{"compound": "orthorhombic HgCd2Mg2Te5(1 0 0)", "space_group": "Imm2, no. 44", "system": "d_slab = 6.9 Å", "method": "WC", "calculated band gap [eV]": 1.7}
{"compound": "rhombohedral Zn2CuAg(11-20)", "space_group": "R-3m, no. 166", "system": "d_slab = 5.5 Å", "method": "DFT-r2SCAN", "work function [eV]": 4.3}
{"compound": "Fe9Al15O32", "space_group": "C2/m", "system": "N substituting for O (site 11 of 12), 1 in 32", "method": "DFT-r2SCAN", "remark": "not the ground state", "density of states within about 0.4 eV of the Fermi level [states/eV per atom]": 0.218, "spin polarisation near the Fermi level [%]": -99.99, "net spin moment of the cell [μB]": 38, "largest spin moment on one atom [μB]": 3.661}
{"compound": "tetragonal Ru5TiSi4(1 1 0)", "space_group": "P4/mmm, no. 123", "system": "d_slab = 6.2 Å", "method": "r²SCAN+SOC", "work function [eV]": 4.8}
{"compound": "orthorhombic Ca2BN2Cl", "space_group": "Pnma, no. 62", "method": "DFT-r2SCAN", "volume [Å³/atom]": 17, "measured": "volume 16.94 Å³/atom (diffraction)"}
{"compound": "CaCu2Zn3", "space_group": "P6/mmm", "method": "optB88-vdW", "density of states within about 0.4 eV of the Fermi level [states/eV per atom]": 0.441}
{"compound": "orthorhombic MgBaS2", "space_group": "Pnma, no. 62", "method": "HISS+SOC", "calculated smallest direct gap [eV]": 3.768, "hole mass (harmonic mean over directions) [m_e]": 0.743}
{"compound": "rhombohedral Rh3Zr2Si", "space_group": "R-3m, no. 166", "system": "neutral Si antisite on the Rh site, 24-atom host supercell", "method": "WC", "density of states within about 0.4 eV of the Fermi level [states/eV per atom]": 0.789}
{"compound": "SrRhGe3", "space_group": "I4mm", "system": "(100) surface, 6.6 Å film", "method": "DFT-PBEsol", "density of states within about 0.2 eV of the Fermi level [states/eV per atom]": 0.500}
{"compound": "ZrTiSe4", "space_group": "P2/m", "system": "Sn substituting for Se (next to 1 Ti and 2 Zr), 1 in 16", "method": "DFT-HSE06", "remark": "doubtful: it includes the strain energy of another functional's geometry", "substitution energy [eV]": 3.0}
{"compound": "cubic In3YN4", "space_group": "Pm-3m, no. 221", "system": "neutral Y-site vacancy, 32 atoms per supercell, pure elements as reference", "method": "DFT-PBEsol", "defect formation energy [eV]": 9.6}
{"compound": "monoclinic BiSn2Au3(0 1 0)", "space_group": "P21/m, no. 11", "system": "d_slab = 6.3 Å", "method": "DFT-HSE06", "remark": "doubtful: it includes the strain energy of another functional's geometry", "surface energy [J/m2]": 0.6}
{"compound": "tetragonal AuSc2Mg", "space_group": "P4/mmm, no. 123", "method": "r²SCAN+SOC", "density of states within about 0.4 eV of the Fermi level [states/eV per atom]": 0.577}
{"compound": "TlCdInBr6", "space_group": "P312", "system": "(11-20) surface, 7.0 Å film", "method": "DFT-r2SCAN", "electron affinity [eV]": 4.1}
{"compound": "rhombohedral Sc8Si4Te3Se", "space_group": "R-3m, no. 166", "method": "DFT-HSE06", "remark": "doubtful: it includes the strain energy of another functional's geometry", "energy of mixing from Sc2SiTe and Sc2SiSe in the R-3m structure [meV/atom]": 12.39}
{"compound": "trigonal NbTiCAs", "space_group": "P-3m1, no. 164", "method": "DFT-PBEsol", "volume [Å³/atom]": 13}